DFT results

* FeCoB2 in P21/m: GGA-PBE net magnetic moment μ 0.27 Bohr magnetons per atom
* NiTiZr2Si4 in Pm: GGA-PBEsol density of states N(E) averaged over approximately EF ± 0.2 eV 0.538 states/eV per atom
* Hg7S2Se5 in R3m: MACE-MPA-0 (machine-learned potential) lowest Γ-point phonon frequency excluding acoustic modes (imaginary reported as negative) 14.00 cm^-1
* GaSe (gallium monoselenide) in C2/m: LDA (VWN) electron band mass 0.27 m0; vs experiment: GaSe (hexagonal, P63/mmc): electron mass 0.5 m_e (in the basal plane)
* BiCuSeCl2 in Cmcm, (001) biaxial strain, ε = +1.6%: rev-vdW-DF2 volume 23.5 Å3/atom
* rhombohedral germanium(II) telluride, at 4.5 gigapascals: WC computed minimum direct band gap 0.436 eV
* CrI3 (chromic iodide), two-dimensional crystal, in-plane strain: +0.75%, biaxial: GGA-PBEsol largest single-site spin moment (m_max) 2.929 μ_B, energy relative to the unstrained structure 0.512 meV/atom, mean in-plane stress (σxx + σyy)/2 (negative in compression) 0.252 N/m
* Na2GeO3 (sodium metagermanate) in Cmc2_1, (001) biaxial strain, ε = +1.5%: GGA-PBE electron band mass 0.43 m0
* CrMo2NbN4 in P2/m, uniaxial ε_[100] = +2.25%, ε⊥ = 0: GGA-PBEsol (remark: doubtful) density of states N(E) averaged over approximately EF ± 0.2 eV 0.516 states/eV per atom, largest single-site spin moment (m_max) 0.585 μ_B
* NiAs-type chromium monoselenide in P6_3/mmc, +5.4% [1-100]/[0001] shear strain: GGA-PBEsol (remark: not the ground state) density of states N(E) averaged over approximately EF ± 0.2 eV 0.599 states/eV per atom, spin polarisation near the Fermi level 39.61 %, largest single-site spin moment (m_max) 3.409 μ_B; vs experiment: unstrained CrSe (P63/mmc): ordered moment 2.9 μB (powder, for Cr, in the basal plane, neutron diffraction)
* CuCrSeTe in P3m1, uniaxial [0001] strain of -0.8%: DFT-LDA density of states N(E) averaged over approximately EF ± 0.2 eV 0.255 states/eV per atom, average electron speed at the Fermi level 3.500 10⁵ m/s, spin polarisation near the Fermi level 65.32 %, largest single-site spin moment (m_max) 3.212 μ_B
* Hg4S2SeTe in P3m1, P3m1 ordered phase, 10% dissimilar pairs: Stillinger-Weber (force field) energy per atom referenced to the P3m1-ordered phase with 20% unlike pairs 0.083 meV/atom